Computed values

formula, symmetry, system, theory, V/N [Å3/atom], expt.
AlB2-type ZrB2, P6/mmm, -0.8% biaxial strain in the (11-20) plane, PET-OMat-S (machine-learned potential), 10, unstrained ZrB2 (P6/mmm): volume 10.18 Å³/atom (diffraction)
platinum monogermanide (PtGe), P63/mmc, -, r2SCAN, 17, PtGe (Pnma): volume 16.08 Å³/atom (diffraction)
BeZn2S2Se, P3m1, +1.5% biaxial strain in the (0001) plane, PBEsol, 19, -
cadmium telluride (CdTe), -, ε_biax = +3.6% in the (001) plane, r2SCAN, 36, unstrained CdTe (F-43m): volume 34.01 Å³/atom (diffraction)